First-principles data

We ran PBE on Ho3Fe2Ni intermetallic (space group P-3m1) and found that its formation energy is -0.02 eV/atom.

We ran PBE+D3(BJ) on trigonal IrTe2 and found that its density of states within about 0.2 eV of the Fermi level is 0.569 states/eV per atom, its mean Fermi velocity is 6.054 10⁵ m/s, its Drude plasma energy (mean over directions) is 5.282 eV, its Drude plasma energy (in the basal plane) is 5.705 eV, its Drude plasma energy (along c) is 4.311 eV and its resistivity times mean free path, ρλ (mean over directions) is 12.34 10⁻¹⁶ Ω m². When it is measured, the plasma energy is 4.84 eV (single crystal, in the basal plane, 300 K, reflectance) and the plasma energy is 4.84 eV (roughly, in the basal plane, at 300 K, by optical reflectance, on a single crystal).

When β-NaS is calculated with BLYP, the mean electron effective mass is 0.45 m_e.

When thortveitite-type Y2Si2O7 is calculated with CHGNet 0.3.0 (machine-learned potential), the volume is 13.4 Å³/atom. Experimentally, it has a volume of 12.91 Å³/atom (100 K, diffraction).

We ran r2SCAN on Sb2GaP2As (space group P3m1) (remark: doubtful: it includes the strain energy of another functional's geometry) and found that its formation energy is 0.08 eV/atom.

When titanium niobium selenide (TiNbSe4) (space group P-6m2) is calculated with PBE (remark: doubtful: it includes the strain energy of another functional's geometry), the formation energy is -0.94 eV/atom.

When Zr2SiGe (space group Pmmm) is calculated with LAK, the density of states within about 0.2 eV of the Fermi level is 0.352 states/eV per atom.

When Co5Pt3Ni2 intermetallic (space group P4/mmm) is calculated with PBE, the density of states within about 0.2 eV of the Fermi level is 1.281 states/eV per atom, the spin polarisation near the Fermi level is -71.56 % and the largest spin moment on one atom is 1.820 μB.